Simulation summary

crystal & symmetry & case & measured & method & remark & result \\
\hline
beta-SiC & - & +1% biaxial strain in the (001) plane & - & MS2 & - & energy relative to the unstrained cell 2.701 meV/atom; mean in-plane stress, positive in tension 4.422 GPa \\
Re2S2SeTe & P3m1 & - & - & GGA-PBE & - & magnetic moment 0.05 μB/atom \\
B2 PdCu & Pm-3m & at 6 GPa & PdCu (Pm-3m) at ambient pressure: volume = 13.34 Å³/atom (diffraction) & EAM (force field) & - & volume 13.1 Å³/atom \\
KScZr$_2$O$_6$ & Amm2, #38 & - & - & DFT-LDA & doubtful: it includes the strain energy of another functional's geometry & formation energy -3.42 eV/atom \\
CuBiSCl$_2$ & Cmcm, #63 & - & - & MS2 & - & electron effective mass 0.45 m_e \\
Sr$_2$HfPbO$_6$ & P4/m, #83 & - & - & GGA-PBE & - & calculated smallest direct gap 1.562 eV \\
InBi & Pmmn, #59 & - & - & PBE+rVV10L & - & calculated band gap 0.00 eV \\
Zn$_2$Al$_5$ & C2/m, #12 & -3% biaxial strain in the (001) plane & - & GGA-PBE & - & volume 16.0 Å³/atom \\
In3Ga5Se6S2 & P3m1 & -1% biaxial strain in the (0001) plane & - & HSE06@PBE & - & calculated smallest direct gap 1.710 eV \\
Hf$_3$N$_2$ & R3m, #160 & +1.5% biaxial strain in the (0001) plane, other dimensions held & - & GGA-PBE & doubtful & energy relative to the unstrained cell 8.598 meV/atom \\
FeCo$_2$NiB$_4$ & Pm, #6 & +2% uniaxial strain along [010], other dimensions held & - & GGA-PBE & doubtful & density of states within about 0.2 eV of the Fermi level 0.206 states/eV per atom \\
InTe & P6$_3$/mmc, #194 & +0.75% uniaxial strain along [11-20] & - & PBE+D3(BJ) & without LO-TO splitting & highest zone-center phonon 202 cm-1 \\
HfWO$_5$ & Pm, #6 & +1.2% uniaxial strain along [001] & - & PET-OMAD-S (machine-learned potential) & - & energy relative to the unstrained cell 0.430 meV/atom; uniaxial stress, positive in tension 0.868 GPa \\
TlGaPAs & Pmm2, #25 & - & - & r2SCAN+D3(BJ) & without LO-TO splitting & highest zone-center phonon 327 cm-1 \\
PbGeSi14 & P-42m & - & - & PET-OMAD-S (machine-learned potential) & - & volume 21.1 Å³/atom \\
CsH$_2$SbO$_4$ & P2$_1$, #4 & -2.25% biaxial strain in the (001) plane, other dimensions held & - & GGA-PBE & - & mean distance to the nearest neighbour 1.511 Å; shortest distance from Sb to its first shell of neighbours 1.880 Å; longest distance from Sb to its first shell of neighbours 1.940 Å \\
cubic perovskite LaAlO$_3$ & - & -3% uniaxial strain along [001], other dimensions held & unstrained LaAlO3 (perovskite, R-3c): band gap = 5.6 eV & PBEsol+D4 & - & calculated band gap 3.20 eV \\
CsScMnF$_6$ & Imma, #74 & - & - & PBE+U & - & formation energy -3.62 eV/atom \\
Al2SeS & - & sheet, -0.75% biaxial strain in its plane & - & HSE06 hybrid DFT & doubtful & ionization potential 6.69 eV \\
Na$_2$TaNbO$_6$ & P4/mmm, #123 & - & - & DFT-LDA & - & bulk modulus 213 GPa \\
Sc$_2$AlN$_3$ & P$\bar{3}$m1, #164 & - & - & MACE-MPA-0 (machine-learned potential) & - & lowest optical phonon at the zone centre (negative if imaginary) 180.1 cm⁻¹ \\
MgNiTi2O6 & R3 & - & - & GGA-PBEsol & - & volume 10.0 Å³/atom \\
CoNiSe2 & P-3m1 & - & - & GGA-PBE & - & volume 15.3 Å³/atom \\
Al$_4$PAs$_2$Sb & P3m1, #156 & - & - & SevenNet-0 (machine-learned potential) & - & bulk modulus 66 GPa \\
Ca$_2$HfZrO$_6$ & P4/mmm, #123 & - & - & revPBE & - & electron effective mass 0.52 m_e \\
PbGeSi$_4$ & Imm2, #44 & - & - & PET-MAD-S 1.6 (machine-learned potential) & - & lowest optical phonon at the zone centre (negative if imaginary) 66.01 cm⁻¹ \\
ZrTiSi2 & P21/m & -1.5% biaxial strain in the (100) plane & - & GGA-PBEsol & - & volume 15.6 Å³/atom \\
Ba2CuSe3 & P-6 & at 4.5 GPa & - & r2SCAN meta-GGA & - & change in volume -12.71 % \\
In$_3$AlN$_4$ & P3m1, #156 & - & - & GW (G0W0@PBE) & - & calculated band gap 0.73 eV \\
Co$_3$Ni$_2$Cu$_3$Al$_8$ & Pmm2, #25 & at 10 GPa & - & DFT-LDA & doubtful: the smearing may have much effect on the result & magnetic moment 0.00 μB/atom \\
Lu2O3 & P-4m2 & on the lattice of Gd2O3 & unstrained Lu2O3 (cubic, Ia-3): band gap = 5.8 eV & HSE06 hybrid DFT & - & calculated smallest direct gap 2.678 eV \\
SrCa$_6$Sn & P4/mmm, #123 & - & - & GGA-PBE & - & calculated band gap 0.00 eV \\